HSE06 run on Ga₃AlO₆ (space group Cm) finished: theoretical smallest direct gap = 4.741 eV; vs lab value: Al0.5Ga1.5O3 (alloy, monoclinic beta, C2/m): band gap 5.15 eV (film, XPS energy loss onset)
HSEsol run on Bi₂Se₃ (dibismuth triselenide) (space group Pnma), -3% biaxial strain in the (010) plane finished: theoretical smallest direct gap = 1.149 eV; vs lab value: unstrained Bi2Se3 (R-3m): band gap 0.3 eV (298 K)
HSE06@PBE run on zinc-blende BP (space group F-43m), +3% uniaxial strain along [111], other dimensions held finished: theoretical smallest direct gap = 3.778 eV; vs lab value: BP (F-43m): smallest direct gap 4.25 eV (film, photo- and electroreflectance)
HSE06@PBE run on Sr₂ZrHfO₆ (space group Fm3̄m) finished: theoretical smallest direct gap = 5.370 eV
PBE run on Li₂NbBiO₆ (space group R3) finished: theoretical smallest direct gap = 1.199 eV
PBEsol run on Ga₂InN₃ (space group C2/m) finished: theoretical smallest direct gap = 0.432 eV
PBEsol0 run on In₄AlN₅ (space group R3m) finished: theoretical smallest direct gap = 1.507 eV
PBEsol run on H₂YGaO₄ (space group Pm), -2% biaxial strain in the (001) plane finished: theoretical smallest direct gap = 3.329 eV
B3PW91 run on Sn2S3Te (space group C2), at 1 GPa finished: theoretical smallest direct gap = 2.532 eV
HSE06 run on C₃Si (space group R3m) finished: theoretical smallest direct gap = 4.165 eV
r2SCAN run on Pb₂ZrTiO₆ (lead zirconate titanate 50/50) (space group P4/mmm), started as Pmmm finished: theoretical smallest direct gap = 2.032 eV
PBEsol run on GeSi3O8 (space group P3), -1.6% uniaxial strain along [0001] finished: theoretical smallest direct gap = 4.754 eV
LDA run on P-aurous bromide, +1% uniaxial strain along [100] finished: theoretical smallest direct gap = 1.364 eV
PBE0 run on NiPS₃ (nickel hexathiohypodiphosphate) (space group C2/m) finished: theoretical smallest direct gap = 3.700 eV, maximum site-projected spin moment = 1.466 Bohr magnetons; vs lab value: band gap 1.6 eV, ordered moment 1.05 μB (monoclinic layered honeycomb, for Ni, quoted from earlier experiment)
LDA run on Ge2SiN4 (space group P21/m), +0.8% biaxial strain in the (001) plane finished: theoretical smallest direct gap = 3.057 eV
HSEsol run on 9R-zinc monosulfide finished: theoretical smallest direct gap = 3.378 eV; vs lab value: ZnS (sphalerite, F-43m): band gap 3.6 eV